When Pb at the In position in orthorhombic InAu2Sb (Pmmn) (25% Pb doping) is calculated with DFT-r2SCAN, the lattice constant a is 4.456 Å, the lattice constant b is 5.577 Å, the lattice constant c is 7.519 Å, the mean distance from the doped site to its 6 nearest neighbours is 2.999 Å and the change in volume per atom is 1.696 %.
Measurements on BeO (P42/mnm) find a = 4.75, c = 2.74 Å (β, high-temperature phase, prepared at 2100 C, X-ray diffraction). When tetragonal BeO (P42/mnm) is calculated with DFT-HSE06, the lattice constant a is 4.597 Å and the lattice constant c is 2.678 Å.
When Ti substituting for Nb in K3Ta2NbO9 (Cmmm) (1 in 4) is calculated with DFT-r2SCAN, the lattice constant a is 5.642 Å, the lattice constant b is 16.93 Å, the lattice constant c is 3.987 Å, the mean distance from the doped site to its 6 nearest neighbours is 1.987 Å and the change in volume per atom is -0.260 %.
When Cd substituting for Hg (site 3 of 4) in Mg2Hg4Se3Te3 (P1) (1 in 12) is calculated with DFT-r2SCAN, the lattice constant a is 4.487 Å, the lattice constant b is 8.946 Å, the lattice constant c is 9.908 Å, the mean distance from the doped site to its 4 nearest neighbours is 2.753 Å and the change in volume per atom is -0.088 %.
When Na at the Cd position in chalcopyrite CdGeP2 (I-42d) (1 out of 10) is calculated with DFT-r2SCAN, the lattice constant a is 5.801 Å, the lattice constant c is 10.73 Å, the mean distance from the doped site to its 4 nearest neighbours is 2.644 Å and the change in volume per atom is 0.504 %.
When Sn at the Al position (next to 6 Al and 6 Cu) in rhombohedral NiCu2Al2 (R3m) (1 out of 14) is calculated with DFT-r2SCAN, the lattice constant a is 2.709 Å, the lattice constant c is 30.31 Å, the mean distance from the doped site to its 12 nearest neighbours is 2.725 Å and the change in volume per atom is 2.186 %.
When Co substituting for Fe in a sheet of FeNiTe (1 in 8) is calculated with DFT-r2SCAN, the lattice constant a is 4.030 Å, the height between the outermost atoms is 4.581 Å, the mean distance from the doped site to its 13 nearest neighbours is 2.688 Å and the change in area per atom is -0.154 %.
In the lab, Gd2O2Te (I4/mmm) shows a = 3.962, c = 12.532 Å (diffraction). When tetragonal Gd2O2Te (I4/mmm) is calculated with DFT-PBEsol, the lattice constant a is 3.925 Å, the lattice constant c is 12.44 Å, the density is 8.214 g/cm³, the mean distance to the nearest neighbour is 2.491 Å and the shortest distance between two atoms is 2.259 Å.
When Gd at the Y position in cubic LaYAgCu (F-43m) (1 out of 8) is calculated with DFT-PBEsol, the lattice constant a is 7.207 Å, the mean distance from the doped site to its 8 nearest neighbours is 3.150 Å and the change in volume per atom is 0.128 %.
When PdF3 (P321) is measured, a = 5.05, c = 7.08 Å (diffraction). We ran DFT-PBEsol on trigonal PdF3 (P321) and found that its lattice constant a is 5.414 Å, its lattice constant c is 7.091 Å, its density is 4.523 g/cm³, its mean distance to the nearest neighbour is 1.988 Å and its mean distance from Pd to its 6 nearest neighbours is 2.008 Å.
When As at the O position (next to 2 Cu) in orthorhombic Ba2CuO3 (Immm) (1 out of 15) is calculated with DFT-r2SCAN, the lattice constant a is 3.933 Å, the lattice constant b is 4.313 Å, the lattice constant c is 12.98 Å, the mean distance from the doped site to its 2 nearest neighbours is 2.397 Å and the change in volume per atom is 7.585 %.
In experiments on BaRuO3 (P63/mmc), a = 5.732, c = 9.506 Å (4-layer polytype, synchrotron X-ray powder diffraction). When 4H-BaRuO3 is calculated with DFT-r2SCAN, the lattice constant a is 5.736 Å, the lattice constant c is 9.475 Å, the density is 7.046 g/cm³, the mean distance to the nearest neighbour is 2.171 Å and the mean distance from Ba to its 12 nearest neighbours is 2.894 Å.
When Ir at the Ru position in orthorhombic Y3RuO7 (C2221) (1 out of 4) is calculated with DFT-r2SCAN (remark: not the ground state), the lattice constant a is 7.414 Å, the lattice constant b is 10.42 Å, the lattice constant c is 7.360 Å, the mean distance from the doped site to its 6 nearest neighbours is 1.961 Å and the change in volume per atom is 0.041 %.
We ran DFT-r2SCAN on Ag at the Cd position in triclinic Pb3CdSSe3 (P1) (1 out of 4) and found that its lattice constant a is 4.243 Å, its lattice constant b is 7.318 Å, its lattice constant c is 7.351 Å, its mean distance from the doped site to its 6 nearest neighbours is 2.911 Å and its change in volume per atom is -0.903 %.
When vanadium at the Ta position (site 3 of 3) in trigonal Ta5Mo4 (P-3m1) (1 out of 20) is calculated with DFT-r2SCAN, the lattice constant a is 4.554 Å, the lattice constant c is 8.356 Å, the mean distance from the doped site to its 14 nearest neighbours is 2.956 Å and the change in volume per atom is -0.688 %.
We ran DFT-PBEsol on Bi at the Te position (site 2 of 3) in triclinic Pb6SSe2Te3 (P1) (1 out of 6) and found that its lattice constant a is 4.384 Å, its lattice constant b is 7.618 Å, its lattice constant c is 11.71 Å, its mean distance from the doped site to its 6 nearest neighbours is 3.158 Å and its change in volume per atom is -0.740 %.